LaMg5 (F-43m, No. 216)
functional: PBEsol
atomic volume: 25.5 Å^3/atom

AgGaTe2 (I-42d, No. 122), external pressure of 2 GPa
functional: MACE-MPA-0+D3(BJ) (machine-learned potential)
atomic volume: 29.1 Å^3/atom
measured: AgGaTe2 (I-42d) at ambient pressure: volume = 29.51 Å³/atom (diffraction)

Zn2PN3 (Cmc21), +2% biaxial strain in the (001) plane, other dimensions held
functional: HSE06
calculated smallest valence-to-conduction band gap at the same k-point: 4.731 eV
energy difference ΔE with respect to the unstrained lattice: 11.58 meV atom⁻¹
average in-plane stress (tensile positive): 8.503 GPa

LaNiRuSn2 (P4/nmm, No. 129)
functional: PBEsol
atomic volume: 20.5 Å^3/atom

Co2Ni3Pt5Cu6 (P1), P1 order with 47% unlike pairs
functional: PBEsol
atomic volume: 12.4 Å^3/atom

TiMnRu2 (P4/mmm)
functional: PBEsol
density ρ: 9.412 g cm⁻³
average nearest-neighbor distance: 2.595 Å
unit cell dimension a: 4.210 Å
c-axis length: 3.036 Å
average Ru-site bond length (14 nearest neighbors): 2.767 Å

GeH4 (C2/c, No. 15)
functional: G0W0+BSE
binding energy E_b of the lowest-energy direct exciton: 0.581 eV
real part of the complex refractive index at 589 nm with excitonic effects: 2.189

Ag2Ca2F2STe (P4mm, No. 99)
functional: rev-vdW-DF2
frequency of the lowest Γ-point optical mode (negative values denote imaginary frequencies): 37.15 cm-1